Computed values

When Hf6MnAs2 in P-62m is calculated with PET-OMat-S (machine-learned potential), the average volume per atom is 18.9 A^3/atom.

We ran DFT-r2SCAN on Al₇As₃Bi₄ in R3m, #160 and found that its average volume per atom is 27.9 A^3/atom.

We ran N12 on Sr2TaNO3 in Immm and found that its average volume per atom is 14.4 A^3/atom.

When Hf₃Sb₄ in I4/mmm, #139 is calculated with DFT-PBEsol, the average volume per atom is 22.2 A^3/atom.

When Ga₃IrNb₂ in R3̄m, #166 is calculated with DFT-r2SCAN, the average volume per atom is 15.4 A^3/atom.

We ran DFT-HSE06 on NaVBr6 in F-43m and found that its average volume per atom is 33.5 A^3/atom.

When Co₂Mg₂Ge in P4/mbm, #127 is calculated with SevenNet-l3i5 (machine-learned potential), the average volume per atom is 15.0 A^3/atom.

We ran r2SCAN+D3(BJ)-ATM on InSr in R3̄m, #166 (optimized from the CuPt prototype) and found that its average volume per atom is 35.9 A^3/atom.

We ran DFT-r2SCAN on Ag₃LaO₄ in Pm3̄n, #223 and found that its average volume per atom is 14.3 A^3/atom.

When AgTeS₂ in Pmn2₁, #31 ((010) in-plane biaxial strain of -1%) is calculated with DFT-r2SCAN, the average volume per atom is 24.6 A^3/atom.

When YCu2AlGa in I4mm (at 15 GPa) is calculated with SevenNet-l3i5 (machine-learned potential), the average volume per atom is 15.2 A^3/atom.

We ran DFT-PBEsol on Zn₆Fe in Fm3̄m, #225 ((111) in-plane biaxial strain of +1%) and found that its average volume per atom is 14.3 A^3/atom.

When Ru in Fm3̄m, #225 ((111) in-plane biaxial strain of -1%) is calculated with DFT-PBEsol, the average volume per atom is 13.2 A^3/atom. Experiment gives unstrained Ru (P63/mmc) a volume of 13.57 Å³/atom (diffraction).

We ran MACE-MPA-0 (machine-learned potential) on CdTiMg₂ in P4/mmm, #123 and found that its average volume per atom is 20.0 A^3/atom.

We ran DFT-r2SCAN on Sc₂S in P6₃mc, #186 (under 2 GPa pressure) and found that its average volume per atom is 20.3 A^3/atom.

When full-Heusler AlFeCo₂ is calculated with DFT-PBEsol, the average volume per atom is 11.1 A^3/atom.

We ran DFT-PBEsol on CaSO₄ in I4₁/a, #88 and found that its average volume per atom is 11.3 A^3/atom. Experiment gives CaSO4 (Cmcm) a volume of 12.76 Å³/atom (diffraction).

When AgMo₄GeC₂ in P6̄m2, #187 is calculated with DFT (LDA), the average volume per atom is 13.1 A^3/atom.

When Al₄Ag₅ in I4/mmm, #139 is calculated with DFT-PBEsol, the average volume per atom is 16.1 A^3/atom.

When ordered ZrSnS₂.₅Se₁.₅ in P3m1, #156 is calculated with PET-OMat-S+D3(BJ) (machine-learned potential), the average volume per atom is 23.4 A^3/atom.

When Ag₂CoMgCs₂S₄ in C222, #21 is calculated with DFT-r2SCAN, the average volume per atom is 26.7 A^3/atom.

We ran HSE06+D3 on GeF₄ in I4̄3m, #217 (under 3 GPa pressure) (remark: doubtful: two programs disagree under rev-vdW-DF2) and found that its average volume per atom is 13.6 A^3/atom. As measured, GeF4 (I-43m) at ambient pressure has a volume of 16.50 Å³/atom (diffraction).

When PuSn3 in Pm-3m is calculated with DFT-PBEsol (remark: not the ground state), the average volume per atom is 24.2 A^3/atom. Experiment gives PuSn3 (Pm-3m) a volume of 24.81 Å³/atom (diffraction).

When MnNiGa4 in P4/mmm is calculated with DFT-r2SCAN, the average volume per atom is 15.1 A^3/atom.

When Mg2HfO4 in C2/m is calculated with DFT-PBEsol, the average volume per atom is 12.7 A^3/atom.

We ran DFT-HSE06 on Be2Ge2P3Bi in C2 and found that its average volume per atom is 19.5 A^3/atom.

We ran GFN1-xTB (tight binding) on W₃NbS₄Se₄ in Imm2, #44 (under uniaxial strain of +3% in the [001] direction) and found that its average volume per atom is 17.9 A^3/atom.

We ran optB88-vdW on Ni₃Sb₄ in C2/m, #12 (under 7.5 GPa pressure) and found that its average volume per atom is 18.4 A^3/atom.

We ran PET-MAD-S 1.6 (machine-learned potential) on cubic perovskite BiBaO₃ (under 2 GPa pressure) and found that its average volume per atom is 16.3 A^3/atom. In experiments on BiBaO3 (C2/m) at ambient pressure, the volume is 16.42 Å³/atom (diffraction).

We ran SevenNet-l3i5 (machine-learned potential) on V6CrRu in Cmmm (at 5 GPa) and found that its average volume per atom is 12.9 A^3/atom.

When Ca3Ag2AsP3 in Cm is calculated with BEEF-vdW, the average volume per atom is 22.4 A^3/atom.

We ran N12 on SnNa₂BrI₃ in I4mm, #107 (under 6 GPa pressure) and found that its average volume per atom is 32.9 A^3/atom.